First-principles data

| Compound | Space group | Case | Method | Average volume per atom [A^3/atom] | expt. |
|---|---|---|---|---|---|
| N-Nb2O5 | - | - | r2SCAN | 14 | Nb2O5 (C2/c): volume 11.91 Å³/atom (diffraction) |
| Mg11Cd5In2Se18 | P1 | no spin | HSEsol | 27 | - |
| Ti8Sn15TeO48 | No. 35 | - | HSE06 | 12 | - |
| calcium tin oxide Ca7Sn3O2 | No. 65 | - | r2SCAN | 23 | - |
| cesium platinum gallium sulfide Cs6PtGa4S10 | No. 2 | - | r2SCAN | 32 | - |
| hafnium zirconium nitride Hf5Zr4N10 | No. 194 | - | r2SCAN | 12 | - |
| thorium cobalt aluminum hydride ThCoAlH2 | No. 194 | - | r2SCAN | 13 | - |
| HfGe4O10 | C2/m | - | r2SCAN | 11 | - |
| MgZrO3 | R3c | - | r2SCAN | 11 | - |
| zinc beryllium selenide ZnBe3Se4 | No. 25 | - | r²SCAN+rVV10 | 18 | - |
| KNbTeO6 | No. 76 | - | r2SCAN | 15 | - |
| Mo9O23F8 | No. 8 | - | r²SCAN+U+rVV10 | 13 | - |